DFT results

According to MACE-MPA-0 (machine-learned potential), tetragonal Co4Cu5 intermetallic (space group #139) (remark: without LO-TO splitting) has a maximum zone-center phonon frequency (no LO-TO splitting) of 216 1/cm.

According to HSE06 hybrid DFT, LaNiZnGe2 (space group I-4m2) has an electronic density of states near the Fermi level (within about 0.2 eV) of 0.211 states/eV per atom.

At the r2SCAN meta-GGA level, rhombohedral HgGa4P4Se (space group #160) (biaxially strained by -0.75% in the (0001) plane) shows an average volume per atom of 21.4 A^3/atom.

At the MACE-MPA-0 (machine-learned potential) level, Z-phase TaCrN (space group #129) (remark: without LO-TO splitting) shows a maximum zone-center phonon frequency (no LO-TO splitting) of 407 1/cm.

According to MACE-MPA-0 (machine-learned potential), orthorhombic AlAuOSe (space group #67) (remark: without LO-TO splitting) has a maximum zone-center phonon frequency (no LO-TO splitting) of 498 1/cm.

When KO3Cl (P21/m) is measured, the highest zone-centre phonon is 982 cm⁻¹ (Raman). At the DFT (PBEsol) level, monoclinic KO3Cl (space group P21/m) (remark: without LO-TO splitting) shows a maximum zone-center phonon frequency (no LO-TO splitting) of 936 1/cm.

According to HSE06 hybrid DFT, rhombohedral lead mercury telluride (Pb3HgTe4) (space group #160) has a theoretical min. direct gap of 1.232 eV.

According to optB86b-vdW, rhombohedral vanadium disulfide (space group #166) (using the NbS2 cell parameters) has an electronic density of states near the Fermi level (within about 0.2 eV) of 0.516 states/eV per atom, an average Fermi velocity of 1.866 10⁵ m/s, a spin polarization near the Fermi level of 27.08 % and a maximum spin magnetic moment on a single atom of 0.906 Bohr magnetons.

At the r2SCAN0 level, trigonal gallium aluminum phosphide (Ga2AlP3) (space group #156) (biaxially strained by +1% in the (0001) plane) shows a theoretical min. direct gap of 3.517 eV.

According to DFT-LDA, hexagonal gold carbide (Au2C) (space group #194) has a heat of formation of 1.44 eV/atom.

According to PET-OMat-S (machine-learned potential), SrCdZn2Si2 (space group P-3m1) has a C44 of 10.44 GPa, a Poisson's ratio ν_H in the Hill approximation of 0.380, a longitudinal sound velocity v_l (polycrystalline) of 3.784 km/s, a transverse elastic wave velocity in the polycrystal of 1.663 km/s and a Debye temperature (elastic) of 202.8 K.

At the DFT (PBEsol) level, tetragonal BaRhGeSi2 (space group #107) shows a room-temperature resistivity of 29.9 μΩ cm.